How well do first-principles methods describe TlBaVO4 (Pnma)?

Volume
- calculated, PBE+U: 18.19 Å³/atom
- calculated, r2SCAN+rVV10: 17.05 Å³/atom
- calculated, r2SCAN: 17.45 Å³/atom
- measured: 17.25 Å³/atom (diffraction)